DFT results

PtCr2O8 [C2/m]
functional: r2SCAN+rVV10
elastic stiffness C11: 81.2 GPa
elastic stiffness C12: 30.6 GPa
elastic stiffness C13: 17.7 GPa
elastic stiffness C22: 172 GPa
elastic stiffness C23: 21.5 GPa
elastic stiffness C33: 31.9 GPa

Ba4YU3O12 [C2/m]
functional: r2SCAN+U
hole eff. mass (b direction): 6.5 m_0
hole mass along the a-axis: 7.5 m_0

Cu₂ZrTe₃ [P2₁/m]
functional: hybrid DFT (HSE06)
calculated energy band gap: 0.41 eV

BaSrAuBi [F4̄3m]
functional: r2SCAN+rVV10
average net Bader charge per Ba atom: 1.25 e
average net Bader charge per Sr atom: 1.40 e
average net Bader charge per Au atom: -1.10 e
average net Bader charge per Bi atom: -1.55 e

Y₂Cu₂Bi [P4/mbm]
functional: DFT (r2SCAN)
Y 4d partial density of states at the Fermi level per eV per Y atom: 0.64
Cu 3d partial density of states at the Fermi level per eV per Cu atom: 0.050
Bi 6s partial density of states at the Fermi level per eV per Bi atom: 0.015
Bi 6p partial density of states at the Fermi level per eV per Bi atom: 0.093

Zn₂GaCr₃Te₈ [R3̄m]
functional: r2SCAN+rVV10
Zn 3d partial density of states at the Fermi level per eV per Zn atom: 0.001
Ga 4s partial density of states at the Fermi level per eV per Ga atom: 0.004
Ga 4p partial density of states at the Fermi level per eV per Ga atom: 0.003
Cr 3d partial density of states at the Fermi level per eV per Cr atom: 0.002
Te 5s partial density of states at the Fermi level per eV per Te atom: 0.00
Te 5p partial density of states at the Fermi level per eV per Te atom: 0.024

ScP₃O₉ [Cc]
functional: r2SCAN shifted to the HSE06 gap
long-wavelength limit of the optical refractive index n∞: 1.59
electronic dielectric constant: 2.52
index of refraction at 589 nm: 1.60
static electronic birefringence: 0.016
birefringence at 589 nm: 0.017
Abbe's number: 70

BaPtZn₂ [R3m]
functional: DFT (r2SCAN)
density of states at the Fermi level: 0.56 per eV per atom

Ca₃NiTiO₆ [R3̄c]
functional: r2SCAN+U
linear pressure coefficient of Eg: 1.0 meV/GPa
calculated change in band gap per unit volumetric strain: -0.12 eV
calculated hydrostatic deformation potential of the lowest direct gap (dE/d ln V): -0.54 eV
volume scaling exponent of the magnetic moment: 0.00
bulk modulus of elasticity: 121 GPa

RbK₂Sn₂Cl₇ [Imm2]
functional: r2SCAN+rVV10 shifted to the HSE06 gap
long-wavelength limit of the optical refractive index n∞: 1.85
electronic dielectric constant: 3.44
index of refraction at 589 nm: 1.96
static electronic birefringence: 0.171
birefringence at 589 nm: 0.269
Abbe's number: 8.9

Ni8IrS8 [Fm-3m]
functional: DFT (r2SCAN)
average nickel spin moment with its induced spin polarisation included: 0.43 μ_B

MoFeB₂ [Amm2]
functional: DFT (r2SCAN)
volume per atom: 9.4 Å3/atom

K₃Cu₃P₂ [R3̄m]
functional: DFT (r2SCAN)
EFG Vzz (Cu): -9.95 ×10²¹ V/m²
Cu-site field-gradient asymmetry parameter: 0.10
magnitude of the Cu quadrupole coupling constant: 52.9 MHz
position of the highest-frequency peak in the copper NQR spectrum: 26.5 MHz
EFG Vzz (P): -0.22 ×10²¹ V/m²
P-site field-gradient asymmetry parameter: 0.00

BiCdPuO₆ [P3̄1c]
functional: r2SCAN+U
EFG Vzz (O): -5.47 ×10²¹ V/m²
O-site field-gradient asymmetry parameter: 0.54
magnitude of the O quadrupole coupling constant: 3.38 MHz
position of the highest-frequency peak in the oxygen NQR spectrum: 0.966 MHz

Sc₄Ir₂Al [R3̄m]
functional: DFT (r2SCAN)
plasma energy ħω_p: 3.06 eV
Fermi-surface rms average of vF: 3.62 ×10⁵ m/s
ρ0 × λ: 19.3 ×10⁻¹⁶ Ω m²
smallest intraband plasma frequency: 3.03 eV
largest principal plasma frequency: 3.13 eV
ρ0λ along the best axis: 18.2 ×10⁻¹⁶ Ω m²

C₅H₄IN₂O₂Rh [P2₁/c]
functional: r2SCAN+rVV10
volume per atom: 14.3 Å3/atom
experiment: volume 15.09 Å³/atom (180 K, diffraction)